Computed values

Compound; Symmetry; Case; observed; Method; Calculated largest spacing between adjacent energy levels near the Fermi level [eV]; Calculated ε(lowest unoccupied) − ε(highest occupied) [eV]; Cell spin magnetic moment [Bohr magnetons]; Maximum atom-resolved spin moment [Bohr magnetons]
NaC2O2; P2_1/c; N on the O site (NO) (4-fold site), 12.5% N doping; -; r²SCANh; 1.869; 1.869; 1; 0.333
Sn2TiO4; P42/mbc; Br substituting for O (next to 1 Sn and 2 Ti), 1 in 16; undoped Sn2TiO4 (P42/mbc): band gap = 1.5 eV (powder, surface photovoltage spectroscopy); hybrid DFT (HSE06); 1.512; 1.512; 1; 0.360